compound & space group & system & theory & remark & calculated VBM–CBM gap [eV] & observed \\
\hline
AgTi$_4$SnC$_2$ & P$\bar{6}$m2 & cell parameters taken from MgTi$_4$SnC$_2$ & r2SCAN+rVV10 & - & 0.0 & - \\
ordered IrBiSe$_{0.25}$S$_{0.75}$ & R3 & - & GGA-PBEsol & - & 0.6 & - \\
KAsF$_4$ & C2 & (001) plane strained biaxially by +1.5% & LDA & - & 4.7 & - \\
NbSe2Br2 & C2/m & - & r2SCAN+D3(BJ) & - & 1.1 & - \\
Ti$_2$Zn$_3$Ga & Pmm2 & cell parameters taken from Zr$_2$Zn$_3$Ga & optB88-vdW & - & 0.0 & - \\
CuC4N2H4Cl2 & C2/m & - & HSE06+D3(BJ) & - & 2.9 & - \\
GaAlBAs3 & P3m1 & +3% biaxial strain in the (0001) plane & LC-ωPBE & - & 5.4 & - \\
Mg$_2$BeS$_3$ & Cc & - & SCAN+rVV10 & - & 3.8 & - \\
3R-tungsten disulfide & - & +3.6% strain applied along the [11$\bar{2}$0] axis & LDA (VWN) & - & 0.9 & unstrained WS2 (3R, R3m): optical gap = 2.07 eV \\
Hf$_4$RhPd & P4/mmm & - & GGA-PBEsol & - & 0.0 & - \\
Au5Cu & P-62m & - & HSE06 & - & 0.0 & - \\
CaZrHf2O7 & C2 & - & GGA-PBEsol & - & 4.6 & - \\
ordered GaP$_{0.8}$Sb$_{0.2}$ & R3m & - & SG4 & - & 0.0 & - \\
RuPt$_3$ & Pmmm & - & GGA-PBEsol & - & 0.0 & - \\
NaH$_2$N & P2$_1$/m & - & evGW0@r2SCAN & - & 5.0 & - \\
FrPdS2 & Cmcm & - & GGA-PBEsol & - & 0.0 & - \\
BaO2 & Fm-3m & - & GGA-PBEsol & doubtful: a missing or small moment may come from starting with too little spin, or none & 0.0 & - \\
CaAg$_2$ & Imma & (010) plane strained biaxially by -1.5% & r²SCAN & - & 0.0 & - \\
RbSnH & P2$_1$/m & - & HSE06 & - & 0.9 & - \\
GaAlO$_3$ & Pmn2$_1$ & - & HSE06 & - & 4.4 & GaAlO3 (alloy, R-3c): band gap = 6.45 eV (film, XPS energy-loss onset) \\
Sc$_3$GaN & Pm$\bar{3}$m & - & HISS+SOC & - & 0.0 & - \\
ScAgZnAl & F-43m & +3% biaxial strain in the (001) plane & HSE06 & - & 0.0 & - \\
Hf2NbRh6Zn3 & Immm & -0.75% uniaxial strain along [010] & r²SCAN & - & 0.0 & - \\
CaC$_2$N$_2$Se$_2$ & C2/c & [010] axis strained by +3.6%, remaining dimensions unchanged & HSE06 & - & 4.0 & - \\